Calculated properties

[SCAN] sylvite (ClK): elastic constant C33 = 51.6 GPa, elastic constant C44 = 7.0 GPa, elastic constant C66 = 7.0 GPa; vs measured: C44 6.29 GPa (single crystal, 300 K)
[RPBE] scheelite CaO4W: elastic constant C33 = 93.7 GPa, elastic constant C44 = 23.3 GPa, elastic constant C66 = 27.3 GPa; vs measured: C33 128 GPa (single crystal, 293 K), C44 33.61 GPa (300 K, ultrasound velocities), C66 45.1 GPa (at 300 K)